Computed values

Within mBEEF, Sr<sub>2</sub>PdGa<sub>3</sub> (Pmm2) (remark: doubtful: it includes the strain energy of another functional's geometry) is found to have a heat of formation of -0.62 eV per atom. Within DD-r²SCANH+SOC, CdS (P4<sub>2</sub>/mnm) (uniaxial [110] strain of -3.6%, laterally clamped) is found to have a calculated smallest valence-to-conduction band gap at the same k-point of 2.872 eV. In experiments on unstrained CdS (P63mc), the band gap is 2.42 eV. Cd<sub>2</sub>Sn<sub>3</sub>O<sub>8</sub> (C2/m) was studied in SOGGA (remark: doubtful: it includes the strain energy of another functional's geometry), where its heat of formation equals -1.53 eV per atom. Within r2SCAN, KBiSe<sub>2</sub> (R3m) is found to have an ε<sub>s</sub> of 38.1.